Simulation summary

W2NbTaAs8 (Cm), -2% biaxial strain in the (100) plane / r2SCAN / volume: 17 Å³/atom
ilmenite-type TiZnO3 (R-3) / PBE / volume: 11 Å³/atom
Co3Al (P-3m1) / PET-OMat-S (machine-learned potential) (remark: not the ground state) / volume: 12 Å³/atom
In4Sb3Bi (Cm) / PBEsol / volume: 35 Å³/atom
Co11Ti5 (P4mm) / EAM (force field) / volume: 13 Å³/atom
SnHf2SiO8 (Cmm2) / PBE / volume: 11 Å³/atom
CoFeSr2O6 (Fm-3m) / PBEsol / volume: 11 Å³/atom
ZnMg3 (Pm-3m) / PET-OMat-S (machine-learned potential) / volume: 20 Å³/atom
Al4Te2SeS (P3m1) / SevenNet-l3i5+D3(BJ) (machine-learned potential) / volume: 28 Å³/atom
GaP / PBE / volume: 21 Å³/atom; vs experiment: volume 20.24 Å³/atom (diffraction)
cubic ZrBaO3, at 8 GPa, started as Amm2 / PBEsol / volume: 14 Å³/atom; vs experiment: ZrBaO3 (Pm-3m) at ambient pressure: volume 14.73 Å³/atom (diffraction)
Sn2Mo (P6222), -0.8% biaxial strain in the (0001) plane / PBEsol / volume: 19 Å³/atom
Al5InP6 (P31m) / MACE-MPA-0+D3(BJ) (machine-learned potential) / volume: 21 Å³/atom
19H-SiC, +2.25% biaxial strain in the (11-20) plane / PBEsol / volume: 11 Å³/atom; vs experiment: unstrained SiC (P3m1): volume 10.34 Å³/atom (diffraction)
TaMo2ReS8 (Pmm2), -1.5% biaxial strain in the (010) plane / rev-vdW-DF2 / volume: 17 Å³/atom
Se (C2/m) / PBE+D3(BJ) / volume: 22 Å³/atom; vs experiment: Se (P21/c): volume 28.47 Å³/atom (173 K, diffraction)
InP / GFN1-xTB (tight binding) / volume: 27 Å³/atom; vs experiment: volume 25.27 Å³/atom (diffraction)
In6NP3Sb2 (P3m1), -2.4% uniaxial strain along [1-100] / PBE / volume: 27 Å³/atom
Hg2TeS (R-3m) / WC / volume: 24 Å³/atom
GeSc2S2Te2 (R3m), at 1.5 GPa / LDA / volume: 23 Å³/atom
simple cubic Sb / PET-OMat-S (machine-learned potential) / volume: 30 Å³/atom; vs experiment: volume 31.55 Å³/atom (diffraction)
NiSrBaAsO6 (P4/nmm) / PET-OMat-S (machine-learned potential) / volume: 13 Å³/atom
GaAuFe2 (Fm-3m) / PBEsol / volume: 13 Å³/atom
Zn2SSe (P-4m2), +1% biaxial strain in the (001) plane / PBE / volume: 22 Å³/atom